- B1 Nb1 O4 (I4₁/amd): r2SCAN, Reuss's bound at 300 K B_R (300 K, r2SCAN) 262.0 GPa
- Mn1 Nb1 Pd6 (P4/mmm): r2SCAN, Reuss's bound at 300 K B_R (300 K, r2SCAN) 173.5 GPa
- chalcopyrite MgSiAs₂: r2SCAN, Reuss's bound at 300 K B_R (300 K, r2SCAN) 63.5 GPa
- Pd1 Sb2 Sm1 (P4/nmm): r2SCAN, Reuss's bound at 300 K B_R (300 K, r2SCAN) 69.6 GPa
- B4 Ba1 Rh6 (P6/mmm): r2SCAN, Reuss's bound at 300 K B_R (300 K, r2SCAN) 177.1 GPa
- TiMoB2 (Amm2): r2SCAN, Reuss's bound at 300 K B_R (300 K, r2SCAN) 265.9 GPa
- Ir1 La1 P1 (I4₁md): r2SCAN, Reuss's bound at 300 K B_R (300 K, r2SCAN) 131.7 GPa
- Nd3 Te4 (I4/mmm): r2SCAN, Reuss's bound at 300 K B_R (300 K, r2SCAN) 46.2 GPa
- Al2 B1 Ni6 (Fm3̄m): r2SCAN, Reuss's bound at 300 K B_R (300 K, r2SCAN) 195.4 GPa
- ordered TiSn₀.₁₂₅Si₀.₈₇₅ (P1̄): r2SCAN, Reuss's bound at 300 K B_R (300 K, r2SCAN) 138.5 GPa
- Cu3 Lu2 Ru1 Si4 (P4̄m2): r2SCAN, Reuss's bound at 300 K B_R (300 K, r2SCAN) 132.8 GPa
- Co7 Fe1 (Fm3̄m): r2SCAN, Reuss's bound at 300 K B_R (300 K, r2SCAN) 196.2 GPa
- Ga1 Mn1 V6 (Pm3̄): r2SCAN, Reuss's bound at 300 K B_R (300 K, r2SCAN) 159.7 GPa
- B4 Co3 Mn1 (Pm): r2SCAN, Reuss's bound at 300 K B_R (300 K, r2SCAN) 247.7 GPa
- BaTi2O5 (C2): r2SCAN, Reuss's bound at 300 K B_R (300 K, r2SCAN) 122.0 GPa
- Mn1 O4 Sn1 Zn1 (P4₁22): r2SCAN, Reuss's bound at 300 K B_R (300 K, r2SCAN) 149.8 GPa
- Ga2 Ge3 La2 (C2/m): r2SCAN, Reuss's bound at 300 K B_R (300 K, r2SCAN) 63.7 GPa
- Be1 C2 Lu2 (I4/mmm): r2SCAN, Reuss's bound at 300 K B_R (300 K, r2SCAN) 115.1 GPa
- Ag1 Co4 Sc5 (P4/mmm): r2SCAN, Reuss's bound at 300 K B_R (300 K, r2SCAN) 90.5 GPa
- tetragonal Fe2B (I4/mcm): r2SCAN, Reuss's bound at 300 K B_R (300 K, r2SCAN) 227.3 GPa; vs expt.: bulk modulus = 164 GPa
- Al3 Cu13 (P4/mmm): r2SCAN, Reuss's bound at 300 K B_R (300 K, r2SCAN) 144.4 GPa
- Ni3 Sc1 Si2 (C2/m): r2SCAN, Reuss's bound at 300 K B_R (300 K, r2SCAN) 160.5 GPa
- Cd1 N1 Sc2 (Pmmn): r2SCAN, Reuss's bound at 300 K B_R (300 K, r2SCAN) 92.5 GPa
- rock-salt ZrN (Fm-3m): r2SCAN, Reuss's bound at 300 K B_R (300 K, r2SCAN) 253.8 GPa; vs expt.: bulk modulus = 248 GPa
- Fe2 La1 P2 (I4/mmm): r2SCAN, Reuss's bound at 300 K B_R (300 K, r2SCAN) 89.7 GPa
- Ga3 Hf3 Nb2 (P6₃/mcm): r2SCAN, Reuss's bound at 300 K B_R (300 K, r2SCAN) 142.2 GPa
- Cu2 Mg1 Se4 Si1 (I4̄2m): r2SCAN, Reuss's bound at 300 K B_R (300 K, r2SCAN) 63.7 GPa
- MnGa2S4 (I-4): r2SCAN, Reuss's bound at 300 K B_R (300 K, r2SCAN) 43.3 GPa
- pyrochlore La2Hf2O7 (Fd-3m): r2SCAN+rVV10, Reuss's bound at 300 K B_R (300 K, r2SCAN) 173.1 GPa
- Ca2RuO4 (P21/c): r2SCAN, Reuss's bound at 300 K B_R (300 K, r2SCAN) 130.0 GPa
- Si6 Ti1 W2 (I4/mmm): r2SCAN, Reuss's bound at 300 K B_R (300 K, r2SCAN) 192.9 GPa
- Hg1 Ni2 Y2 (Immm): r2SCAN, Reuss's bound at 300 K B_R (300 K, r2SCAN) 87.9 GPa